First-principles data

When SrNiCu (space group Imma) is calculated with r2SCAN+rVV10, the formation energy is 0.1 eV per atom.
We ran r²SCAN on a (213)-oriented surface of CuAu (space group I4<sub>1</sub>/amd) and found that its surface energy is 1.2 J/m².
When BaIrGe<sub>3</sub> (space group Cmmm) is calculated with r²SCAN, the net magnetic moment is 0.0 μB per atom.
We ran r²SCAN on Co<sub>2</sub>ScO<sub>2</sub>(BO<sub>3</sub>) (space group Pbam) and found that its formation energy is -2.3 eV per atom.
When rutile GeO2 (space group P42/mnm) is calculated with HSE, the computed least direct gap is 3.74 eV and the computed band gap with spin-orbit coupling is 3.74 eV. When it is measured, the band gap is 4.6 eV (rutile, single crystal, spectroscopic ellipsometry) and the band gap is 4.6 eV (rutile).
We ran r²SCAN on the (211) surface of NiIr7 (space group Fm-3m) and found that its surface energy is 2.9 J/m².
We ran r2SCAN+U on Sr<sub>2</sub>FeTiO<sub>6</sub> (space group R-3m) and found that its mass that the first step gives off as O2 is 1.4 %.
When Sr<sub>5</sub>V<sub>3</sub>O<sub>13</sub> (space group P-6) is calculated with r2SCAN+U, the density is 4.05 g/cm³ and the energy above competing phases is 10 meV/atom.
We ran GGA-PBEsol on La<sub>4</sub>N<sub>2</sub>F (space group R-3m) and found that its net magnetic moment is 0.0 μB per atom.
We ran r²SCAN on LuMn<sub>26</sub>Co<sub>27</sub> (space group Pm-3m) and found that its density is 8.42 g/cm³, its energy above competing phases is 89 meV/atom, its cohesive energy is 4.10 eV/atom and its states at Fermi level is 0.76 per eV per atom.
When Sn<sub>3</sub>BN<sub>3</sub> (space group P6<sub>3</sub>/m) is calculated with r²SCAN, the bulk modulus is 61 GPa.
We ran r²SCAN on Na<sub>2</sub>HfGeO<sub>5</sub> (space group P2<sub>1</sub>2<sub>1</sub>2<sub>1</sub>) and found that its electronic permittivity by r2SCAN is 3.24.
When Na<sub>14</sub>Hg (space group P4<sub>2</sub>/mnm) is calculated with r²SCAN, the bulk modulus is 8 GPa.
We ran r²SCAN on CrPO<sub>4</sub> (chromium phosphate) (space group Imma) and found that its bulk modulus is 122 GPa.
We ran r²SCAN on CsNdTeSe (space group R3m) and found that its shear modulus is 18 GPa and its Young's modulus is 46 GPa.
We ran r²SCAN on a (112)-oriented surface of Pt<sub>5</sub>Al<sub>2</sub> (space group Ibam) and found that its adsorption energy of whole H2O in r2SCAN is -0.92 eV.
When perovskite YGaO3 (space group Pnma) is calculated with r2SCAN+rVV10, the net magnetic moment is 0.0 μB per atom.
We ran r²SCAN on SrYScO<sub>4</sub> (space group Pnma) and found that its bulk modulus is 140 GPa.
When a H interstitial in Be<sub>5</sub>Sb<sub>2</sub>Te<sub>4</sub> (space group Pnma) is calculated with r2SCAN+rVV10, against HSE06's band edges, the defect's deepest level, from the nearer band edge is 0.35 eV, the defect's donor level, below the conduction-band bottom is 0.61 eV and the defect's acceptor level, above the valence-band top is 0.35 eV.
When CuTa<sub>3</sub>S<sub>6</sub> (space group Cmc2<sub>1</sub>) is calculated with r²SCAN, the shear modulus is 35 GPa and the Young's modulus is 90 GPa.
We ran r2SCAN+D4 on the (001) surface of Sb3SeS3 (space group P-1) and found that its work function is 4.8 eV.
We ran r²SCAN on CsKPbTiO<sub>4</sub> (space group R3) and found that its shear modulus is 11 GPa and its Young's modulus is 31 GPa.
When the (001) surface of Ba2Sr2Ca2H7Cl4F (space group Pmm2) is calculated with r²SCAN, the surface energy is 0.2 J/m².
We ran r²SCAN on Gd2GaHf3N3 (space group C2/m) (remark: the magnetic order is undecided) and found that its largest atomic moment is 6.95 μB, its magnetisation is 0.00 T, its size of the spin polarisation at Fermi level is 0.00 % and its lead of parallel spins over the best other order is -7 meV per magnetic atom.